First-principles data

## indium(I) iodide (InI) (space group Cmcm)
PBEsol results
heat of formation: -0.43 eV atom⁻¹
expt.: formation enthalpy -116.3 kJ/mol (298 K)

## scheelite-type PbWO4 (space group I41/a), on the r2SCAN structure
DD-r2SCANH with spin-orbit coupling results
calculated electronic band gap: 4.92 eV
expt.: optical gap 4.3 eV (exciton peak from polarized reflectivity)

## Nd3Te4 (space group I-43d)
HSEsol results
heat of formation: -1.71 eV atom⁻¹

## Na2SrGeS4 (space group R3c)
r2SCAN+rVV10 results
volume per atom: 22.9 Å³ per atom
expt.: volume 23.15 Å³/atom (296 K, diffraction)

## dysprosium orthoferrite (DyFeO3) (space group Pnma)
HSE06+D3 results
remark: 4f levels left out
calculated electronic band gap: 3.62 eV
expt.: DyFeO3 (Pnma): band gap 2.1 eV (nanostructure)

## gadolinium hexaboride (GdB6) (space group Pm-3m)
rev-vdW-DF2 results
isotropic shear modulus: 97.5 GPa
polycrystalline Young's modulus E: 246 GPa
isotropic Poisson's ratio: 0.260
elastic modulus C11: 466 GPa
elastic modulus C12: 22.8 GPa
elastic modulus C13: 22.8 GPa
expt.: Young's modulus 209 GPa (polycrystal, 96.7% dense), C11 467 GPa (single crystal, 200 K, ultrasonic), C12 51 GPa (single crystal, 200 K, ultrasonic)

## AlCl3 (space group C2/m)
r2SCAN+rVV10 results
cohesion energy: 3.78 eV atom⁻¹
expt.: cohesive energy 333.6 kcal/mol, or 3.617 eV per atom

## zinc blende aluminum phosphide (space group F-43m)
rVV10 results
longitudinal sound speed c_l: 7.98 km s⁻¹
transverse sound velocity v_t: 4.59 km s⁻¹
characteristic Debye temperature Θ: 545 K
expt.: Debye temperature 687 K (300 K)

## dimorphite (As4S3) (space group Pnma)
B3LYP results
remark: it relaxed far from the starting structure
unit cell dimension a: 10.969 angstrom
lattice parameter b: 10.357 angstrom
unit-cell parameter c: 16.114 angstrom
expt.: a = 9.12, b = 7.99, c = 10.1 Å (diffraction, on the paper's own axes)

## scheelite-type barium tungstate
PBE+D3 results
unit cell dimension a: 5.645 angstrom
unit-cell parameter c: 12.714 angstrom
expt.: a = 5.615, c = 12.733 Å (powder, diffraction)

## monoclinic chlorate of potash
PBE results
heat of formation: -0.73 eV atom⁻¹
expt.: formation enthalpy -0.825 eV/atom (single crystal, 298 K)

## cubic tin(II) telluride
r2SCAN+D4 results
heat of formation: -0.27 eV atom⁻¹
expt.: formation enthalpy -15.04 kcal/mol, or -0.3261 eV/atom

## AuTeI (space group P2_1/c), on the r2SCAN+rVV10 structure
HSE06 results
calculated E_g^dir: 1.45 eV
expt.: optical gap 0.9 eV (approximate value, spectral reflectance)

## cubic double perovskite Ba2YbTaO6
HSEsol results
unit cell dimension a: 8.327 angstrom
expt.: a = 8.39 Å (diffraction)

## 1T-chromium ditelluride
LAK results
longitudinal sound speed c_l: 2.52 km s⁻¹
transverse sound velocity v_t: 1.17 km s⁻¹
characteristic Debye temperature Θ: 121 K

## inverse spinel nickel ferrite (space group Imma)
r2SCAN+U results
remark: the highest of several in any direction; with HSE06's ε∞
wavenumber of the LO mode at the zone centre: 707 cm⁻¹